DFT results

Bi2O2(TeO3) (space group Cmc21) by r2SCAN+rVV10 → calculated band gap 1.85 eV; vs expt.: Bi2O2(TeO3) (Aem2): band gap 3.21 eV
LiAuAs2I8 (space group P-1) by HSE06 → calculated band gap 2.29 eV
orthorhombic Na3CuO2 (space group Ibam) by HSE06 → calculated band gap 2.53 eV
rhombohedral calcium metagermanate (space group R-3c), start: r²SCAN by GW (G0W0 from r2SCAN) → calculated band gap 4.34 eV
orthorhombic Ca2Pt3Si5 (space group Ibam) by r2SCAN → calculated band gap 0.00 eV
tetragonal CaMgGe (space group P4/nmm) by r2SCAN+rVV10 → calculated band gap 0.34 eV
CsPtAg (space group P-6m2) by r2SCAN → calculated band gap 0.38 eV
monoclinic lead thiohypodiphosphate (space group P2_1/c) by HSE06 → calculated band gap 2.94 eV; vs expt.: band gap 2.57 eV